First-principles data

formula  space group  observed  method  calculated minimum direct band gap [eV]
silica (SiO2)  P6222  SiO2 (P42/mnm): optical gap = 8.75 eV (single crystal, 290 K, optical absorption threshold)  HSE06  7.439
Li3PS4  I-42m  -  GLLB-SC  4.920